With DFT (PBEsol), we obtain for a (001) film of HfC (about 12 Å thick, with Ti for the outermost Hf) a work function of 4.91 eV.

Calculations on the (111) L12 Sn3La surface (Pm-3m) (film 5.6 angstroms in thickness) with DFT (PBE) yield a mean distance to the nearest neighbour of 3.264 Å, a distance between the film's outermost nuclei of 2.721 Å and a shortest distance between two atoms of 3.217 Å.

Calculations on SrSi (Cmcm) with DFT-LDA yield an energy of formation of -0.54 eV/atom. Measurements on it find a formation enthalpy of -103.4 kJ/mol, or -0.5358 eV/atom (powder, 298 K, Knudsen effusion mass spectrometry and weight loss).

Calculations on the (11-20) surface of CdZnSe2 (R3m) (8.1 Å film) with HSE06@PBE yield a calculated smallest direct gap of 2.552 eV. Measurements on bulk CdZnSe2 (alloy, F-43m) find a band gap of 2.1 eV (experimental value quoted from Adachi's 2009 compilation).

Calculations on the (0001) facet of low quartz (SiO2) (film 7.3 angstroms in thickness) with PBE+D3(BJ) yield an ionization energy of 8.49 eV. In experiments on SiO2 (amorphous), the ionisation energy is 9.4 eV.

With DFT (PBEsol), we obtain for a nanosheet of MoTaSe4 (Cm) (1L) a work function of 5.45 eV.

Calculations on L12 Au3Ag (Pm-3m) with PW91 yield a calculated band gap of 0.00 eV.

With PET-OMAD-S (machine-learned potential), we obtain for the (100) InSc2YN4 surface (I4/mmm) (film 11.6 angstroms in thickness) a surface energy of 1.02 J/m2.

With PET-OMat-S+D3(BJ) (machine-learned potential), we obtain for In3Se2S (Cm) a lowest optical phonon at the zone centre (negative if imaginary) of 35.03 cm⁻¹.

With DFT (PBE), we obtain for Al2SbAs (P-4m2) (remark: doubtful: the k-mesh, or the interpolation on it, may be too coarse) a mean electronic relative permittivity of 11.47.

With DFT (PBEsol), we obtain for a substitutional Cu impurity at the Pt site in Al2Pt (I4/mmm) (+1% biaxial strain in the (001) plane, 1/8 doping) a lattice constant a of 4.211 Å, a lattice constant c of 5.785 Å, a mean distance from the doped site to its 8 nearest neighbours of 2.516 Å and a change in volume per atom of -0.674 %.

With DFT (PBEsol), we obtain for a (001)-cut slab of Ta (approximately 10 Å thick, with Fe on the outermost Ta sites) a net moment of 0.56 μB/atom.